When monoclinic HfBaSb$_2$O$_8$ in C2/m, no. 12 is calculated with MACE-MPA-0+D3(BJ) (machine-learned potential), the atomic volume is 17 Å3/atom.
We ran MACE-MPA-0 (machine-learned potential) on orthorhombic Ga$_4$InAlCu$_2$La$_2$ in Pmm2, no. 25 (-1.5% biaxial strain parallel to (100)) and found that its atomic volume is 20 Å3/atom.
When hexagonal NaYO$_2$ in P6$_3$/mmc, no. 194 is calculated with DFT-LDA, the atomic volume is 16 Å3/atom. Experimentally, NaYO2 (C2/c) has a volume of 13.62 Å³/atom (diffraction).
When Al3GaP4S12Se4 in P1 (+0.5% biaxial strain in the (001) plane) is calculated with DFT (PBEsol), the atomic volume is 23 Å3/atom.
We ran SevenNet-l3i5 (machine-learned potential) on Fe3Ni in P2/m (-1% uniaxial strain along [100]) and found that its atomic volume is 11 Å3/atom.
When monoclinic CdTe$_2$O$_5$ in C2/c, no. 15 is calculated with r2SCAN meta-GGA, the atomic volume is 16 Å3/atom.
We ran r2SCAN+rVV10 on tetragonal Fe$_2$Sr$_3$O$_4$Cl$_2$ in I4/mmm, no. 139 and found that its atomic volume is 16 Å3/atom.
When Rh5InAl4 in P4/mmm is calculated with DFT (PBEsol), the atomic volume is 14 Å3/atom.